{"formula": "GaAuLaCa", "sg": "No. 216", "xc": "r2SCAN", "volume [Å³/atom]": 25.6}
{"formula": "AlAg2PbSe4", "sg": "No. 23", "xc": "r2SCAN-L", "volume [Å³/atom]": 24.7}
{"formula": "ZnSnPb5Se7", "sg": "No. 160", "xc": "PBEsol", "volume [Å³/atom]": 26.5}
{"formula": "Pd5Co", "sg": "No. 155", "case": "at 12 GPa", "xc": "MS-PBEl", "volume [Å³/atom]": 13.5}
{"formula": "NiPd2WGe2", "sg": "No. 115", "case": "at 12 GPa", "xc": "r2SCAN", "volume [Å³/atom]": 14.1}
{"formula": "MgZr4", "sg": "No. 12", "xc": "SOGGA", "volume [Å³/atom]": 22.0}
{"formula": "Sn3Te4", "sg": "No. 12", "case": "at 4.5 GPa", "xc": "TM", "volume [Å³/atom]": 28.7}
{"formula": "Ce2GeCl2", "sg": "No. 164", "case": "at 2 GPa", "xc": "r2SCAN+D3(BJ)", "volume [Å³/atom]": 26.4}
{"formula": "AlIrU", "sg": "No. 189", "xc": "PET-OMat-S (machine-learned potential)", "volume [Å³/atom]": 18.8}
{"formula": "CaSrS4", "sg": "No. 12", "xc": "r2SCAN", "volume [Å³/atom]": 25.2}
{"formula": "HgLiTlTe2", "sg": "No. 119", "xc": "PBEsol", "volume [Å³/atom]": 28.5}
{"formula": "Bi6S2Te7", "sg": "No. 12", "case": "-3% biaxial strain in the (100) plane", "xc": "GFN1-xTB (tight binding)", "volume [Å³/atom]": 28.7}
{"formula": "PbSnPd6In4", "sg": "No. 12", "xc": "PET-OMat-S (machine-learned potential)", "volume [Å³/atom]": 18.9}
{"formula": "BeCu2ZrS4", "sg": "Ama2", "xc": "PET-MAD-S 1.6 (machine-learned potential)", "volume [Å³/atom]": 17.8}
{"formula": "Sr2AuAsO6", "sg": "C2/m", "case": "-0.75% biaxial strain in the (010) plane", "xc": "r2SCAN", "volume [Å³/atom]": 13.1}
{"formula": "Ir3SnO8", "sg": "No. 71", "xc": "r2SCAN", "volume [Å³/atom]": 11.0}
{"formula": "LuBaTe2H", "sg": "No. 123", "xc": "r2SCAN", "volume [Å³/atom]": 30.1}
{"formula": "Sn7Ir3", "sg": "No. 229", "xc": "r2SCAN", "volume [Å³/atom]": 21.0, "experiment": "volume 20.45 Å³/atom (diffraction)"}
{"formula": "NbU2", "sg": "No. 191", "xc": "HSE06", "volume [Å³/atom]": 18.7}
{"formula": "CrKCs2F6", "sg": "No. 225", "xc": "HSE06", "volume [Å³/atom]": 18.7, "experiment": "volume 18.25 Å³/atom (diffraction)"}
{"formula": "Nb2RuAg3", "sg": "P63/mmc", "xc": "HISS", "volume [Å³/atom]": 17.0}
{"formula": "Pb2Sr3O7", "sg": "No. 139", "xc": "r2SCAN", "volume [Å³/atom]": 15.8}
{"formula": "Au2Sn3Pb", "sg": "Pn-3m", "xc": "PET-OMat-S (machine-learned potential)", "volume [Å³/atom]": 27.0}
{"formula": "CuAg2PO4", "sg": "No. 1", "xc": "HSE06", "volume [Å³/atom]": 13.3}
{"formula": "Sn3CuAg8", "sg": "No. 156", "case": "at 0.5 GPa", "xc": "r2SCAN+D3(BJ)", "volume [Å³/atom]": 18.8}
{"formula": "PdCoB2", "sg": "No. 26", "xc": "PBEsol", "volume [Å³/atom]": 8.9}
{"formula": "Xe", "sg": "No. 225", "xc": "LDA", "volume [Å³/atom]": 49.3}
{"formula": "C3HClTe3", "sg": "P21/c", "case": "at 2 GPa", "xc": "rVV10", "volume [Å³/atom]": 20.9}
{"formula": "CSe2", "sg": "No. 136", "xc": "r2SCAN+rVV10", "volume [Å³/atom]": 29.9}
{"formula": "δ-Ni2Si", "case": "-1% uniaxial strain along [010]", "xc": "PET-OMat-S (machine-learned potential)", "volume [Å³/atom]": 10.9, "experiment": "unstrained Ni2Si (Pnma): volume 10.92 Å³/atom (diffraction)"}
{"formula": "CF4", "sg": "No. 36", "case": "at 2 GPa", "xc": "r2SCAN+D3(BJ)", "volume [Å³/atom]": 10.8, "experiment": "CF4 (C2/c) at ambient pressure: volume 13.32 Å³/atom (diffraction)"}
{"formula": "Sn2PtS4Se2", "sg": "C2/m", "xc": "rVV10", "volume [Å³/atom]": 23.3}